First-principles data

[PBEsol+DMFT] VFe4Au (F-43m), neutral vacant Fe site, 24-atom cell: largest lasting moment of a d shell in the paramagnet = 1.347 μB, largest instantaneous moment of a d shell = 2.184 μB
[r²SCAN+SOC] AgAuSn (F-43m), neutral Ag vacancy, 24-atom cell: density of states within about 0.4 eV of the Fermi level = 0.389 states/eV per atom
[hybrid DFT (HSE06)] Ca4IrO6 (R-3c): computed widest gap near the Fermi level = 2.707 eV, computed gap between filled and empty levels = 0.988 eV, largest spin moment on one atom = 0.688 μB; vs experiment: ordered moment 0.42 μB (for Ir, 4 K, neutron powder diffraction)
[DFT (PBEsol)] TiCo6Si5 (P2/m), neutral Si vacancy (8-fold site), 48-atom cell, from the pure elements: defect formation energy = 0.45 eV
[DFT (r2SCAN)] ZrTiN (C2/m): lattice constant a = 11.34 Å, lattice constant b = 3.148 Å, lattice constant c = 5.417 Å, density = 5.885 g/cm³, mean distance to the nearest neighbour = 2.136 Å, β of the conventional cell = 116.7 °
[DFT (r2SCAN)] Mo2N3 (Cm), (0 1 0) slab, 8.5 Å film: surface energy = 2.46 J/m2
[PET-OMat-S (machine-learned potential)] Mg3ZrPt2 (Pmc21): shear modulus (Hill average) = 20.92 GPa, Young's modulus (Hill average) = 58.24 GPa, Poisson's ratio (Hill average) = 0.392, longitudinal speed of sound in a polycrystal = 3.816 km/s, transverse speed of sound in a polycrystal = 1.609 km/s, elastic Debye temperature = 203.1 K
[DFT-LDA] Cd3ZnSSe3 (Pm), In substituting for Cd (site 1 of 3), 1 in 12 (remark: doubtful: it includes the strain energy of another functional's geometry): substitution energy = 0.78 eV
[DFT (r2SCAN)] ScAl2N3 (P-6m2), neutral vacant N site (next to 3 Al and 2 Sc), 48-atom cell: computed widest gap near the Fermi level = 1.675 eV, computed gap between filled and empty levels = 0.000 eV
[rMS-RPBEl] InPd4Sb3 (Imm2), (1 0 0) slab, 8.1 Å film: density of states within about 0.2 eV of the Fermi level = 0.575 states/eV per atom
[DFT (r2SCAN)] CoNi5PdSb (I212121): net moment = 0.57 μB/atom
[DFT (r2SCAN)] Cu5AlP (P4/mmm), Te substituting for P, 1 in 4: lattice constant a = 3.806 Å, lattice constant c = 6.425 Å, mean distance from the doped site to its 8 nearest neighbours = 2.544 Å, change in volume per atom = 4.682 %
[AM05] ScAgF4 (P21/c): hole mass (harmonic mean over directions) = 2.788 m_e
[DFT (r2SCAN)] SC16 GaAs, Ca on the Ga site, 1 in 16: computed gap between filled and empty levels = 0.000 eV
[DFT-LDA] Zr2TiPt4Si4 (Immm) (remark: doubtful: it includes the strain energy of another functional's geometry): energy of formation = -0.98 eV/atom
[DFT (r2SCAN)] ZrPdAg (P4/nmm): lattice constant a = 3.404 Å, lattice constant c = 9.439 Å
[rev-vdW-DF2] TlMo2O2Cl7 (Pmmn): largest spin moment on one atom = 0.791 μB
[r²SCAN+D3(BJ)] TaWMo2Se8 (Imm2), Al on the Mo site, 1 in 4: substitution energy = 2.80 eV
[DFT (r2SCAN)] Ca9Ag18Cd2Ga16 (C2/m), far pair: density of states within about 0.4 eV of the Fermi level = 0.459 states/eV per atom, interaction energy of the pair (negative for attraction) = -0.029 eV
[DFT (PBEsol)] In2AsSb (P4/nmm), (100) surface, 11.3 Å film: density of states within about 0.2 eV of the Fermi level = 0.436 states/eV per atom
[DFT (r2SCAN)] Cd3Zn2SSe4 (Cm), neutral vacant Cd site (next to 3 S and 1 Se), 30-atom cell: mean outward shift of the defect site's first shell of neighbours = -0.062 Å, largest shift of a host atom = 0.159 Å
[DFT (r2SCAN)] Sc6ReO12 (R-3), (10-11) slab, 11.7 Å film: ionization energy = 5.04 eV
[PBEsol+SOC] Cr3Al4 (I4/mmm), neutral vacant Al site (next to 8 Al and 6 Cr), 35-atom cell (remark: doubtful): largest orbital moment on one atom, in size = 0.006 μB
[DFT (r2SCAN)] CdZn4S3Te2 (Imm2): computed smallest direct gap = 1.251 eV
[DFT (r2SCAN)] Sn5Ge11 (Cm): density of states within about 0.4 eV of the Fermi level = 0.069 states/eV per atom
[LDA+U] Sr2ZrMnO6 (Fm-3m) (remark: not the ground state): largest spin moment on one atom = 2.882 μB
[MGGAC] Y2IrNi (Amm2), (0 1 0) slab, 5.8 Å film: density of states within about 0.2 eV of the Fermi level = 0.901 states/eV per atom
[DFT-LDA] Ti2GeO6 (C2/c), (0 1 0) slab, 12.3 Å film: ionization energy = 6.64 eV
[optB88-vdW] AgCu2GaS4 (Pmn21): density of states within about 0.4 eV of the Fermi level = 0.649 states/eV per atom
[optB88-vdW] AgAl3 (Pmmn): density of states within about 0.2 eV of the Fermi level = 0.294 states/eV per atom
[AM05] LiNbO2 (R3m), Mo on the Nb site, 1 in 13 (remark: doubtful: it includes the strain energy of another functional's geometry): substitution energy = 3.04 eV
[DFT-LDA] L12 NbRh3: density of states within about 0.4 eV of the Fermi level = 0.632 states/eV per atom